Crystal & Symmetry & System & Method & Remark & Result & expt. \\
\hline
hexagonal Bi₂Ge₃O₉ & P6₃/m & +1% biaxial strain in the (0001) plane & r²SCAN & - & lattice parameter a 7.063 Å; lattice parameter c 9.835 Å; density ρ 6.095 g/cm3; average nearest-neighbor distance 1.802 Å; shortest bond length from Ge to its first coordination sphere 1.739 Å; maximum first-shell Ge–neighbour separation r_max 1.781 Å & unstrained Bi2Ge3O9 (P63/m): a = 7.006, c = 9.786 Å (diffraction) \\
orthorhombic NbPt₃ & Pmmn & +1% biaxial strain in the (001) plane & PET-OMAD-S (machine-learned potential) & - & total energy per atom referenced to zero strain 3.943 meV/atom; average in-plane normal stress (+ tensile, − compressive) 4.069 GPa & - \\
orthorhombic WZnAl₂ & Pmm2 & - & PET-OMAD-S (machine-learned potential) & - & formation enthalpy -0.02 eV per atom & - \\
tetragonal Li₂EuGeS₄ & I-42m & -0.75% biaxial strain in the (100) plane & HSE06 & - & net magnetization 0.88 μB/atom & - \\
monoclinic CuWO₃F₂ & P2₁/m & - & r²SCAN & - & cell volume per atom 12.7 Å³ per atom & - \\
hexagonal Sc₂Co₃In & P6₃/mmc & - & r²SCAN & - & bulk elastic modulus 113 GPa & - \\
monoclinic HfPt₂Se₄Te₂ & Cm & - & r2SCAN+D3(BJ) & - & shortest bond length from Te to its first coordination sphere 2.625 Å; maximum first-shell Te–neighbour separation r_max 2.912 Å & - \\
Cr3Ge & Fm-3m & +1% biaxial strain in the (111) plane & LDA & doubtful & cell volume per atom 11.5 Å³ per atom & - \\
monoclinic zirconia & - & - & r²SCAN & - & ⟨dNN⟩ (Zr site, 7-fold coordination) 2.163 Å & - \\
tetragonal PdCuSn & P4/nmm & - & SOGGA & - & cell volume per atom 16.2 Å³ per atom & - \\
cubic Mn₃Ge & Pm-3m & spins parallel & OFR2 & - & cell volume per atom 11.8 Å³ per atom & - \\
orthorhombic Zr₂TiV₆Mn₃ & Immm & -1% uniaxial strain along [001] & BLYP & - & DOS near EF (about ±0.4 eV) 1.054 states/eV per atom & - \\